Calculated properties

r2SCAN meta-GGA gives Cu₄Te₄Ti (space group P4̄3m) a calculated Eg of 1.17 eV.
HSE06 hybrid DFT gives NaO₄Re (space group I4₁/amd) a calculated Eg of 5.61 eV.
HSEsol predicts that BiRb₃S₃ (space group P2₁3) has a calculated Eg of 3.42 eV.
HSE06 hybrid DFT predicts that LiTaIr2 (space group Fm-3m) has a calculated Eg of 0.00 eV.
HSE06 hybrid DFT gives BiGeTe₃ (space group R3̄) a calculated Eg of 0.83 eV.
r2SCAN meta-GGA predicts that CaMgSi (space group Pnma) has a calculated Eg of 0.16 eV. When it is measured, the band gap is 0.26 eV (photoemission).
r2SCAN+rVV10 gives WTe2 (space group Pnnm) a calculated Eg of 0.00 eV. Experiment gives WTe2 (1T', 6-layer polytype) a band gap of 0.06 eV (quantum spin Hall monolayer on bilayer graphene/6H-SiC, ARPES).
HSE06 with spin-orbit coupling predicts that Bi₂BrO₄Tl (space group P4/mmm) has a calculated Eg of 2.11 eV.
HSE06 hybrid DFT gives cubic F₆GeRb₂ (space group Fm3̄m) a calculated Eg of 8.64 eV.
HSE06 hybrid DFT predicts that CuLuTe₂ (space group P2₁/m) has a calculated Eg of 1.26 eV.
HSE06 hybrid DFT gives wolframite-type MgO₄W (space group P2/c) a calculated Eg of 4.95 eV. Measurements on it find a band gap of 4.06 eV (wolframite, direct, optical absorption).
rev-vdW-DF2 gives CsSnF3 (space group Pmmn) a calculated Eg of 3.69 eV.
HSE06 hybrid DFT gives BaO₆Pa₂ (space group P6₃/mmc) a calculated Eg of 4.97 eV.
r2SCAN+rVV10 predicts that Bi₂Pd (space group I4/mmm) has a calculated Eg of 0.00 eV. When it is measured, the band gap is 0 eV (β, a metal, no gap).
DD-r2SCANH with spin-orbit coupling gives orthorhombic perovskite InLaO₃ a calculated Eg of 5.24 eV.
HSE06 hybrid DFT predicts that ScPdP (space group F-43m) has a calculated Eg of 0.93 eV.
r2SCAN meta-GGA predicts that EuRhH2 (space group P4/mmm) has a calculated Eg of 0.00 eV.
r2SCAN meta-GGA predicts that Co₄Ni₃Pt (space group R3̄m) has a calculated Eg of 0.00 eV.
HSE06 hybrid DFT gives Ba₂Cl₆Sn (space group P31m) a calculated Eg of 4.43 eV.
r2SCAN+rVV10 gives Cl₈EuPb₃ (space group R3̄m) a calculated Eg of 0.00 eV.
r2SCANh predicts that GeHgO₆Te (space group P312) has a calculated Eg of 2.24 eV.
HSE06 hybrid DFT gives LaO₂Tl (space group P3̄m1) a calculated Eg of 2.79 eV.
r2SCAN+rVV10 gives testibiopalladite (PdSbTe) a calculated Eg of 0.00 eV. In experiments on PdSbTe (cobaltite type), the band gap is 0 eV (a metal, no gap).
r2SCAN meta-GGA predicts that Cu₂O₄Zn (space group I4₁/a) has a calculated Eg of 0.90 eV.
HSE06 hybrid DFT predicts that As₃Ba₂CuZn₂ (space group P6₃/mmc) has a calculated Eg of 0.49 eV.
r2SCANh predicts that ordered BeGe₀.₅Si₀.₅N₂ (space group I4̄) has a calculated Eg of 4.77 eV.
r2SCAN meta-GGA gives Cm₂NiRu₃ (space group R3̄m) a calculated Eg of 0.00 eV.
r2SCAN+U predicts that Ca₅Mn₄O₁₀ (space group C2/m) has a calculated Eg of 1.86 eV.
DFT (PBE) gives B₂F₇Na (space group C2) a calculated Eg of 7.92 eV.
an optimally tuned hybrid with spin-orbit coupling predicts that KLu2AuO4 (space group P-3m1) has a calculated Eg of 4.12 eV.
HSE06 hybrid DFT gives F₄Re (space group Cmce) a calculated Eg of 3.05 eV.
HSE06 hybrid DFT gives F₂OPb₂ (space group P4₂/mcm) a calculated Eg of 3.84 eV.